Computed values

When SrCu4Sn2(1 0 1) surface (#140) is calculated with DFT (r2SCAN), the γ_surf is 0.97 J/m^2. We ran the study of a defect in HSE06 (with r2SCAN's lattice and size correction) on C on Al's site in CdAlSbSe (R3m) and found that its HSE06 donor ionization energy is 0.07 eV and its distance of the deepest charge transition level from the closer band edge, calculated with HSE06 is 0.07 eV. We ran r2SCAN+rVV10 on Ca4Cd3Pb (#229) and found that its bulk elastic modulus is 39 GPa. We ran DFT (r2SCAN) on Ti3Cu4Al2(0 0 1) surface (#63) and found that its γ_surf is 1.89 J/m^2. We ran DFT (r2SCAN) on CaMnGe (#129) and found that its mean atomic volume is 21.4 A^3/atom. When it is measured, the volume is 21.53 Å³/atom (diffraction). When Ca3ZnO (#221) is calculated with r2SCAN+rVV10, the ρ is 3.06 g/cm³, the energy above the lowest-energy combination of other phases is 53 meV/atom, the cohesive energy is 3.59 eV/atom and the density of states at the Fermi energy is 0.52 per eV per atom. When ScTiO (#156) is calculated with DFT (r2SCAN), the max. atomic moment is 0.15 μ_B, the spontaneous magnetization is 0.13 T, the magnitude of the spin polarisation of the Fermi-level density of states is 31 % and the lowest energy among non-FM spin configurations, referenced to FM is 7 meV per magnetic atom. We ran DFT (r2SCAN) on MnCo3Si4 (#146) and found that its ΔE for the lowest-energy site swap of two unlike atoms is 0.09 eV. When alpha-SrCN2(1 0 0) surface (#62) is calculated with the study of adsorption in HSE06 (starting from r2SCAN's structures), the H adsorption energy (HSE06) is 1.46 eV. When Hf15RhC8N8 (#1) is calculated with DFT (r2SCAN), the net spin moment is 0.00 Bohr magnetons per atom. We ran hybrid DFT (HSE06) on CaAs2P (#2) and found that its calculated E_gap is 0.26 eV. We ran DFT (r2SCAN) on Li3LaPt2(10-10) surface (#191) and found that its γ_surf is 0.88 J/m^2. When Ba2Ta2O7 (#63) (temperature: 1500, phases: crystal) is calculated with DFT (r2SCAN), the V_cryst (AIMD, 1500 K) is 15.86 A^3/atom. We ran DFT (r2SCAN) on Sc4N2S3 (#12) and found that its ΔE_f is -2.15 eV/atom. When SmPd2Ge2 (#139) is calculated with DFT (r2SCAN), the ΔE_f is -0.87 eV/atom. When Tl3TaS4 (#217) is calculated with r2SCAN+rVV10, the ρ is 6.84 g/cm³, the energy above the lowest-energy combination of other phases is -34 meV/atom and the cohesive energy is 4.25 eV/atom.